Computed values

| compound | space group | experiment | method | calculated bandgap [eV] |
|---|---|---|---|---|
| SnAuCs$_{2}$ | I$\bar{4}$2m, #121 | - | DFT (PBE) | 0.73 |
| KScS$_{2}$O$_{8}$ | C2, #5 | - | PBE0 | 7.59 |
| ClF$_{2}$ | P1, #1 | - | r²SCAN+rVV10 | 2.91 |
| Fe$_{3}$NiO$_{5}$F | P2$_{1}$/c, #14 | - | r²SCAN+U | 2.39 |
| monoclinic Li$_{2}$Al$_{2}$SeS$_{3}$ | Pc | - | an optimally tuned hybrid with spin-orbit coupling | 6.07 |
| FeCoSb4 | C2/m | - | DFT (PBE) | 0.00 |
| GaAuBa | P2$_{1}$3, #198 | - | hybrid DFT (HSE06) | 0.00 |
| TaKS$_{3}$ | Cc, #9 | - | hybrid DFT (HSE06) | 1.85 |
| PaFr$_{2}$OF$_{5}$ | I4mm, #107 | - | DD-r²SCANH with spin-orbit coupling | 8.81 |
| AmCmO3 | P3m1 | - | hybrid DFT (HSE06) | 2.91 |
| Si9O16(OH)4 | C2 | - | DD-r²SCANH | 10.53 |
| PdK$_{2}$Br$_{4}$ | P4/mmm, #123 | optical gap = 1.82 eV (single crystal, 8 K, optical absorption) | DD-r²SCANH with spin-orbit coupling | 3.95 |